O3-ScNaO₂ was studied in r2SCAN+rVV10, where its volumetric mass density equals 3.60 g/cm³, its energy relative to the most stable decomposition products equals -199 meV per atom and its E_coh equals 5.92 eV/atom.

Within r2SCAN, BeBaF₄ (I4₁/a) is found to have a computed VBM–CBM gap of 8.46 eV.

RuNb₃ (Fm3̄m) was studied in r2SCAN, where its ρ(300 K) equals 9.8 micro-ohm cm.

Within an independent-particle absorption spectrum (r2SCAN+D4, shifted to HSE06's gap), GeAsSe (Cmc21) is found to have an ion-clamped dielectric constant within the independent-particle approximation (IPA) of 8.30, a Δn(ω→0) in the IPA of 0.239, a static refractive index in the independent-particle approximation of 2.88 and a computed absorption onset offset E_onset − E_g of 0.31 eV.

In₂LiSbO₆ (Pmn2₁) was studied in r2SCAN+rVV10, where its ΔE_f equals -1.92 eV/atom.

Al₂ThGe₂ (P3̄m1) was studied in r2SCAN, where its total magnetic moment per atom equals 0.00 μ_B/atom.

Ag2SrSiSe4 (I222) was studied in HSE06, where its computed smallest direct band-gap energy E_g,dir equals 1.42 eV.

cubic Li₃Sb was studied in HSE06, of the electrons alone, at long wavelengths, where its linear birefringence equals 0.000 and its refraction index equals 2.980.

PtCdSn (F-43m) was studied in BEEF-vdW, where its ΔE_f equals -0.37 eV/atom.

TiMoNi6 (P-6m2) was studied in r2SCAN, where its total magnetic moment per atom equals 0.00 μ_B/atom.

Within r2SCAN, Sr2CuCoO5 (I4mm) (remark: the magnetic order is undecided) is found to have a maximum local moment m_max of 1.96 μB, a magnetization of 0.20 T, an unsigned degree of spin polarisation at E_F of 89 % and a magnetic energy difference ΔE = E_other − E_FM (lowest-energy other order) of 1 meV per magnetic atom.

Hf₂CeO₆ (Pca2₁) was studied in r2SCAN, where its highest longitudinal piezoelectric stress constant equals 2.78 C/m2, its largest d_33 over all crystal orientations equals 16.8 pC/N, its maximum longitudinal piezoelectric voltage coefficient equals 62.1 mV m/N, its largest shear piezoelectric strain constant equals 25.9 pC/N, its hydrostatic charge constant (d_h) equals 27.8 pC/N and its maximum electromechanical coupling coefficient k_t² equals 14.9 %.

Within r2SCAN+rVV10, Cs2TlAsBr6 (R-3) is found to have a ΔE_f of -1.23 eV/atom.

In3AsSe3 (P3m1) was studied in HSE06+D3, where its total magnetic moment per atom equals 0.00 μ_B/atom.

Ca₂GeS₄ (Pnma) was studied in an independent-particle absorption spectrum (r2SCAN+rVV10, shifted to HSE06's gap), where its birefringence at 589 nm equals 0.068, its real part of the complex refractive index at 589 nm equals 2.18 and its computed absorption onset offset E_onset − E_g equals 0.28 eV.

Within HSE06, AlMgCuSe₃ (Cm) is found to have a ΔE_f of -0.99 eV/atom.

SnIn₄ (R3̄m) (wavelength: 633, thickness: 10) was studied in r2SCAN, where its lowest principal plasma energy equals 8.73 eV, its middle principal plasma frequency normalised by the highest equals 0.99, its reflectance (633 nm) equals 83 %, its plasmonic figure of merit −ε′/ε″ at 633 nm equals 1.41, its perceptual lightness L* equals 94 and its CIE a* equals -2.

CrTe₂I (Cmcm) was studied in r2SCAN+rVV10, where its total magnetic moment per atom equals 0.00 μ_B/atom.

In₂TcZr₂Li (P4/mmm) was studied in PBEsol, where its ΔE_f equals -0.36 eV/atom.

Within r2SCAN, IrZnGa2 (Fm-3m) is found to have a total magnetic moment per atom of 0.00 μ_B/atom.

Within r2SCAN+rVV10, ZrI₃ (P6₃/mcm) is found to have a total magnetic moment per atom of 0.00 μ_B/atom.

Nb₃Ga₇Cd₆O₂₄ (R3̄c) was studied in r2SCAN, where its volumetric mass density equals 6.25 g/cm³, its energy relative to the most stable decomposition products equals 22 meV per atom and its E_coh equals 4.91 eV/atom.

Within r2SCAN, SnNiPa (F4̄3m) is found to have an average volume per atom of 21.9 Å3/atom.

Ag₄SrSb₂ (R3̄m) (compare: mixture) was studied in LDA, where its LDA equilibrium volume equals 21.58 Å3/atom and its LDA formation energy equals -0.319 eV/atom. When Ag4SrSb2 (R-3m) is measured, the volume is 23.19 Å³/atom (295 K, diffraction).